First-principles data

Formula  Symmetry  System  lab value  Functional  Remark  Result
IrO4W (010)  Cmmm  slab thickness = 9.9 Å  -  GGA-PBE  doubtful: it includes the strain energy of another functional's geometry  surface formation energy 1.05 J m⁻²
C2HfN3Nb2Ti2  Imm2  -  -  GGA-PBEsol  -  formation energy -1.33 eV/atom
ordered AlP0.5Sb0.5 (11-20)  R3m  slab thickness = 10.3 Å  -  LDA  -  ionization energy 5.16 eV
fluorite-type CoSi2 (110)  Fm-3m  slab thickness = 9.4 Å  -  GGA-PBEsol  -  ⟨dNN⟩ 2.287 angstrom; separation of the film's two opposite outermost atomic planes 7.526 angstrom; shortest interatomic distance d_min 2.284 angstrom
WMoAl10  P312  Ga substituting for Al (site 5 of 5), 1 in 30  -  GGA-PBE  -  a 4.921 angstrom; c 8.876 angstrom; average distance from the dopant site to its 12 nearest neighbors 2.800 angstrom; per-atom volume change ΔV/V0 0.075 %
Al3GaO6  Cm  -  -  MACE-MPA-0+D3(BJ) (machine-learned potential)  -  formation energy -2.93 eV/atom
4H-ZnSe  P63mc  -  ZnSe (F-43m): formation enthalpy = -39.9 kcal/mol  r²SCAN  -  formation energy -0.84 eV/atom
RbAgHfTe3  P21/m  (010) surface, 8.3 Å film  -  GGA-PBE  -  ionization energy 4.61 eV
F10NaSb3  P63  neutral copper in an interstitial position, simulation box of 28 atoms  undoped F10NaSb3 (P63): band gap = 5.0 eV  WC  -  calculated largest spacing between adjacent energy levels near the Fermi level 1.197 eV; calculated energy of the lowest unoccupied state relative to the highest occupied state 0.140 eV
Al2BiO6Ti  R3  -  -  optB88-vdW  -  total magnetic moment per atom 0.10 μ_B/atom
MgCdZn2S4  R3m  -  -  HSE  -  calculated direct gap Eg,dir 2.857 eV
Cd2Al3GaS8  C2  -  -  mBJ  -  effective mass of electrons 0.32 m_0